According to WC, Rb2LiIrH6 (space group P-3m1) has a computed band gap of 3.34 eV.
At the SOGGA level, a (100)-oriented CrB-type manganese monoboride surface (7.3 Å slab) shows a computed band gap of 0.00 eV. Experimentally, bulk MnB (Pnma) has a band gap of 0 eV (a metal, no gap).
According to LDA, the (100) surface of Ca2CdAsBi (space group Cmc21) (8.9 Å film) has a computed band gap of 0.19 eV.
According to HSE06, a (11-20)-oriented TiCrC surface (space group R3m) (10.3 Å slab) has a computed band gap of 0.00 eV.
According to optB88-vdW, the (110) surface of NbW3Mo2 (space group Imma) (8.1 Å film) has a computed band gap of 0.00 eV.
According to r²SCAN, a (110)-oriented TiVAl2 surface (space group P4/mmm) (3.8 Å slab) has a computed band gap of 0.00 eV.
At the HISS level, the (100) facet of MgC2 (magnesium acetylide) (space group P4_2/mnm) (7.8 Å slab) shows a computed band gap of 4.28 eV.
At the r²SCAN level, the (11-20) surface of MgTi2C (space group R-3m) (7.7 Å film) shows a computed band gap of 0.00 eV.
According to mTASK, Rb2HOCl (space group P21/m) has a computed band gap of 7.86 eV.
At the r²SCAN level, AgCd2InSe4 (space group Fmm2) shows a computed band gap of 0.65 eV.
At the r²SCAN+D3(BJ)-ATM level, monoclinic zirconia shows a computed band gap of 4.16 eV. In experiments on it, the band gap is 5.5 eV.
At the PBEsol level, CaCu2SiSe4 (space group I222) shows a computed band gap of 0.00 eV.
At the HSE12 level, Ag2HgSiSTe3 (space group Cm) shows a computed band gap of 1.40 eV.
According to BEEF-vdW, 4H-silicon carbide (space group P6_3mc) has a computed band gap of 2.42 eV. Measurements on it find a band gap of 3.26 eV (4H, below 5 K).
At the HSE06+D3(BJ) level, Mn2CoO6 (space group P-31m) (remark: doubtful) shows a computed band gap of 2.56 eV.
At the r²SCAN+SOC level, a (001)-oriented Mg5In2Sn2 surface (space group C2/m) (12.4 Å slab) shows a computed band gap of 0.00 eV.
According to r²SCAN, a (110)-oriented slab of La2AuGe (thickness: approx. 10 Å, indexing: ordered cell) has a computed band gap of 0.00 eV.
According to PBEsol+DMFT, a (110)-oriented MnRuIrGe surface (space group F-43m) (4.2 Å slab) has a computed band gap of 0.00 eV.
At the r²SCAN+D3(BJ)-ATM level, a (010)-oriented In4AsSb3 surface (space group C2/m) (6.2 Å slab) shows a computed band gap of 0.00 eV.
According to HSE06, the (110) surface of Ti2TaGe (space group P4/mmm) (11.7 Å film) has a computed band gap of 0.00 eV.
According to r²SCAN, the (110) facet of VB (vanadium monoboride) (space group I4_1/amd) (5.3 Å slab) has a computed band gap of 0.00 eV. When bulk VB (Cmcm) is measured, the band gap is 0 eV (metallic, no gap).
According to HSE06, perovskite YGaO3 (space group Pnma) has a computed band gap of 5.80 eV.
According to PBEsol+DMFT, MnAl3 (space group P4_2/mnm) has a computed band gap of 0.00 eV. Measurements on MnAl3 (phase not stated) find a band gap of 0 eV (metallic, no gap).
At the HISS+SOC level, the (10-10) surface of ScRuSi (space group P-62m) (5.9 Å film) shows a computed band gap of 0.00 eV. In experiments on bulk ScRuSi (Pnma), the band gap is 0 eV (a metal, no gap).